Ca2ZnNi2 (Immm, #71) by HSEsol -> mean atomic volume 18.6 Å³/atom
InGaPAs (P3m1, #156) by r²SCAN -> mean atomic volume 24.3 Å³/atom
Ba4La2AlInO2 (I4/mmm, #139) by HSE06 -> mean atomic volume 30.3 Å³/atom
chalcopyrite MgSiP2 (I-42d, #122), +1% [100] uniaxial strain by MS-PBEl -> mean atomic volume 21.2 Å³/atom [measured: unstrained MgSiP2 (I-42d): volume 20.65 Å³/atom (diffraction)]
RbKAgAs (P21/m) by PET-MAD-S 1.6 (machine-learned potential) -> mean atomic volume 31.3 Å³/atom
Sc2SeS (R3m, #160) by PBEsol -> mean atomic volume 18.3 Å³/atom
WNi3 (Pm-3n, #223) by MS1 -> mean atomic volume 11.7 Å³/atom
Ba3CaFe2O9 (P-3m1, #164) by HSE06 (remark: not the ground state) -> mean atomic volume 13.1 Å³/atom